Compound & Space group & Case & Theory & Remark & Result & experimental value \\
\hline
tetragonal HfTaC2 & P4/mmm & - & DFT (PBE) & without LO-TO splitting & highest zone-center phonon 621 cm-1 & - \\
monoclinic ordered GaP0.5As0.5 & Cm & - & DFT (PBE) & - & mean distance from the Ga site to its 4 nearest neighbours 2.435 Å & - \\
tetragonal ZrH2 (zirconium dihydride) & I4/mmm & at the lattice parameters of TiH2 & DFT-LDA & - & density of states within about 0.2 eV of the Fermi level 0.237 states/eV per atom & - \\
BiPd & P63/mmc & - & DFT (PBE) & - & formation energy -0.30 eV/atom & - \\
GeSe (germanium selenide) & - & nanosheet, isotropic in-plane strain of +1.5% & r²SCAN+rVV10 & - & calculated band gap 0.70 eV & - \\
monoclinic PdNi3Ge4 & Pm & - & SCAN & - & density of states within about 0.2 eV of the Fermi level 0.294 states/eV per atom & - \\
cubic Co2CuSn & F-43m & under 1.5 GPa pressure & r2SCAN meta-GGA & - & magnetic moment 0.77 μB/atom & - \\
cubic TiZn & Pm-3m & at the lattice parameters of TiFe & r2SCAN meta-GGA & - & calculated band gap 0.00 eV & - \\
Ag2AuSn & P3m1 & - & DFT (PBEsol) & - & lattice constant a 3.029 Å; lattice constant c 9.469 Å; density 11.72 g/cm³; mean distance to the nearest neighbour 2.882 Å; shortest distance from Ag to its first shell of neighbours 2.829 Å; longest distance from Ag to its first shell of neighbours 3.081 Å & - \\
trigonal ordered K0.5Na0.5Cl & P-3m1 & - & TASK & - & hole mass (harmonic mean over directions) 2.028 m_e & - \\
h-BN & P63/mmc & +2% uniaxial strain along [1-100] & HSE06@PBE & - & calculated band gap 4.72 eV & unstrained BN (h-BN, P63/mmc): band gap = 6.1 eV \\
rutile iridium oxide & - & - & DFT (PBEsol) & - & volume 10.6 Å³/atom & volume = 10.68 Å³/atom (diffraction) \\
β-tin nitride & - & uniaxially strained by -1.5% along [11-20] & DFT (PBE) & - & energy relative to the unstrained cell 0.869 meV/atom; uniaxial stress, positive in tension -0.978 GPa & - \\
Ba2ZrTiO6 & Amm2 & - & DFT (PBE) & - & calculated smallest direct gap 2.285 eV & - \\
tetragonal ScTaO4 (scandium tantalate) & I-4m2 & - & DFT (PBE) & doubtful & electron effective mass 0.51 m_e & - \\
rhombohedral GeC (germanium carbide) & R-3m & - & GFN1-xTB (tight binding) & - & elastic constant C33 356.1 GPa; elastic constant C44 71.15 GPa & - \\
KY3S3TeSe & P-6 & - & DFT (PBEsol) & - & electron effective mass 0.53 m_e & - \\
orthorhombic RuNbO4 & Cmmm & under 5 GPa pressure & BLYP & - & density of states within about 0.2 eV of the Fermi level 0.682 states/eV per atom; spin polarisation near the Fermi level -20.68 % & - \\
Tl2CoFeF7 & Imma & - & r2SCAN meta-GGA & - & largest spin moment on one atom 4.250 μB & - \\
trigonal TaSi3C4 & P3m1 & uniaxially strained by -1.5% along [11-20] & WC & - & density of states within about 0.4 eV of the Fermi level 0.158 states/eV per atom & - \\
AlN & F-43m & +1.5% uniaxial strain along [111] & DFT (PBE) & - & energy relative to the unstrained cell 3.015 meV/atom; uniaxial stress, positive in tension 6.105 GPa & - \\
SnO (tin monoxide) & - & nanosheet & DFT-LDA & - & lowest optical phonon at the zone centre (negative if imaginary) 95.29 cm⁻¹ & - \\
trigonal YGaN2 & P-3m1 & - & DFT (PBE) & - & calculated band gap 0.34 eV & - \\
antifluorite Na2S & Fm-3m & - & r2SCAN meta-GGA & - & calculated smallest direct gap 3.158 eV & - \\
monoclinic Ge3Si8C & Cm & uniaxially strained by -4.5% along [100] & PET-OMAD-S (machine-learned potential) & - & energy relative to the unstrained cell 10.60 meV/atom; uniaxial stress, positive in tension -3.689 GPa & - \\
rhombohedral ScTaC2 & R-3m & - & r2SCAN meta-GGA & - & density of states within about 0.2 eV of the Fermi level 0.123 states/eV per atom & - \\
monoclinic HfPtS2Se2 & P2/m & - & r²SCAN+rVV10 & doubtful: it includes the strain energy of another functional's geometry & formation energy -1.03 eV/atom & - \\
Pb2ZrHfO6 & I4mm & - & MACE-MPA-0 (machine-learned potential) & - & volume 14.9 Å³/atom & - \\
tetragonal AgCuAu & I4mm & under 16 GPa pressure & LAK & - & density of states within about 0.2 eV of the Fermi level 0.259 states/eV per atom; mean Fermi velocity 11.70 10⁵ m/s & - \\
monoclinic In2Ga2Se3Te & Cm & (100) biaxial strain, ε = +3% & PET-OMAD-S+D3(BJ) (machine-learned potential) & - & energy relative to the unstrained cell 12.63 meV/atom; mean in-plane stress, positive in tension 2.453 GPa & - \\
cubic RuSi2 & Fm-3m & - & SCAN & - & density of states within about 0.2 eV of the Fermi level 0.694 states/eV per atom; mean Fermi velocity 6.036 10⁵ m/s & - \\
orthorhombic Cd2HgTe3 & Imm2 & - & HSE06@PBE & - & calculated band gap 0.71 eV & - \\